Simulation summary

ordered CuSn0.5Si0.5O3 [Pmm2, #25], +0.75% shear strain between [100] and [010]; DFT-PBEsol (remark: not the ground state; doubtful: it relaxed to a cell whose proportions differ from the given one's by over 8%; without LO-TO splitting); maximum zone-center phonon frequency (no LO-TO splitting) 891 1/cm
NiAs-type SnCu; DFT-PBEsol (remark: without LO-TO splitting); maximum zone-center phonon frequency (no LO-TO splitting) 236 1/cm
ordered In0.25Ga0.25Al0.5Sb0.5As0.5 [Cm, #8], +3.6% uniaxial strain along [010]; DFT-PBEsol (remark: without LO-TO splitting); maximum zone-center phonon frequency (no LO-TO splitting) 331 1/cm
AgGaTe2 [I-42d, #122], +1.2% shear strain between [100] and [001]; hybrid DFT (HSE06) (remark: without LO-TO splitting); maximum zone-center phonon frequency (no LO-TO splitting) 204 1/cm
InGa6As5Sb2 [Imm2, #44], at 4.5 GPa; DFT (r2SCAN) (remark: without LO-TO splitting); maximum zone-center phonon frequency (no LO-TO splitting) 283 1/cm
SrMn2Sb2 [P-3m1, #164], +2% biaxial strain in the (0001) plane, other dimensions held; DFT-PBEsol (remark: not the ground state; without LO-TO splitting); maximum zone-center phonon frequency (no LO-TO splitting) 226 1/cm
MgZn3Zr4Rh4 [I4mm], -1.6% uniaxial strain along [001]; DFT-PBEsol (remark: without LO-TO splitting); maximum zone-center phonon frequency (no LO-TO splitting) 326 1/cm
Sc2CoAg [P4/mmm]; hybrid DFT (HSE06) (remark: without LO-TO splitting); maximum zone-center phonon frequency (no LO-TO splitting) 251 1/cm
NbW2Mo [F-43m]; DFT-PBEsol (remark: without LO-TO splitting); maximum zone-center phonon frequency (no LO-TO splitting) 249 1/cm
Rb2AuH5 [I4mm, #107], +1.2% biaxial strain in the (001) plane; hybrid DFT (HSE06) (remark: without LO-TO splitting); maximum zone-center phonon frequency (no LO-TO splitting) 2090 1/cm
Heusler MnCo2Ge; hybrid DFT (HSE06) (remark: without LO-TO splitting); maximum zone-center phonon frequency (no LO-TO splitting) 279 1/cm
NiCuAl [Cmcm, #63]; DFT-PBEsol (remark: without LO-TO splitting); maximum zone-center phonon frequency (no LO-TO splitting) 344 1/cm
Mg2SiO4 [P-3m1], -1.2% uniaxial strain along [1-100]; DFT (r2SCAN) (remark: without LO-TO splitting); maximum zone-center phonon frequency (no LO-TO splitting) 984 1/cm [experiment: unstrained Mg2SiO4 (spinel, Fd-3m): highest zone-centre phonon 837 cm⁻¹ (powder, micro-Raman)]
CuZnHgBO4 [I-4, #82]; DFT (r2SCAN) (remark: without LO-TO splitting); maximum zone-center phonon frequency (no LO-TO splitting) 834 1/cm
Ti3C2N [P-3m1, #164], +2.4% uniaxial strain along [1-100], other dimensions held; SevenNet-l3i5 (machine-learned potential) (remark: without LO-TO splitting); maximum zone-center phonon frequency (no LO-TO splitting) 653 1/cm
Ruddlesden–Popper Sr4Ti3O10, +0.5% biaxial strain in the (001) plane; DFT (r2SCAN) (remark: without LO-TO splitting); maximum zone-center phonon frequency (no LO-TO splitting) 743 1/cm
TiFeIrIn [F-43m, #216]; SOGGA (remark: without LO-TO splitting); maximum zone-center phonon frequency (no LO-TO splitting) 233 1/cm
B3As2Sb [P3m1, #156], -1.5% biaxial strain in the (10-10) plane; DFT (r2SCAN) (remark: without LO-TO splitting); maximum zone-center phonon frequency (no LO-TO splitting) 725 1/cm
CsLuTe2 [R-3m]; DFT-PBEsol (remark: without LO-TO splitting); maximum zone-center phonon frequency (no LO-TO splitting) 142 1/cm
LaRh2NiB [P4/mmm, #123]; hybrid DFT (HSE06) (remark: without LO-TO splitting); maximum zone-center phonon frequency (no LO-TO splitting) 459 1/cm
TiPtAl2 [P4/mmm, #123]; EAM (force field) (remark: doubtful: it relaxed to a cell whose proportions differ from the given one's by over 8%; without LO-TO splitting); maximum zone-center phonon frequency (no LO-TO splitting) 302 1/cm
Rb2TiF4Cl2 [C2/m]; hybrid DFT (HSE06) (remark: without LO-TO splitting); maximum zone-center phonon frequency (no LO-TO splitting) 602 1/cm
CoNiCd2 [P4/mmm]; SevenNet-0 (machine-learned potential) (remark: doubtful: it relaxed to a cell whose proportions differ from the given one's by over 8%; without LO-TO splitting); maximum zone-center phonon frequency (no LO-TO splitting) 207 1/cm
ordered Mg0.25Cd0.5Zn0.25Se [R3m, #160]; SevenNet-0 (machine-learned potential) (remark: without LO-TO splitting); maximum zone-center phonon frequency (no LO-TO splitting) 270 1/cm
RbMgAsCl6 [P312, #149]; DFT (r2SCAN) (remark: without LO-TO splitting); maximum zone-center phonon frequency (no LO-TO splitting) 316 1/cm
stannite Cu2HgSnSe4; DFT (r2SCAN) (remark: without LO-TO splitting); maximum zone-center phonon frequency (no LO-TO splitting) 229 1/cm
YHg2 [P6/mmm, #191]; DFT (r2SCAN) (remark: without LO-TO splitting); maximum zone-center phonon frequency (no LO-TO splitting) 134 1/cm
ordered KLiS0.5Se0.5 [P4mm, #99]; BLYP (remark: without LO-TO splitting); maximum zone-center phonon frequency (no LO-TO splitting) 370 1/cm
ScMo5 [C2/m], at 3 GPa; DFT (r2SCAN) (remark: without LO-TO splitting); maximum zone-center phonon frequency (no LO-TO splitting) 299 1/cm
Hf2CrMn3 [R-3m, #166], -0.75% uniaxial strain along [1-100]; MACE-MPA-0 (machine-learned potential) (remark: without LO-TO splitting); maximum zone-center phonon frequency (no LO-TO splitting) 340 1/cm
NiAgSn8 [C222]; MACE-MPA-0 (machine-learned potential) (remark: without LO-TO splitting); maximum zone-center phonon frequency (no LO-TO splitting) 160 1/cm
HfPdCuGa [F-43m]; vdW-DF2 (remark: without LO-TO splitting); maximum zone-center phonon frequency (no LO-TO splitting) 135 1/cm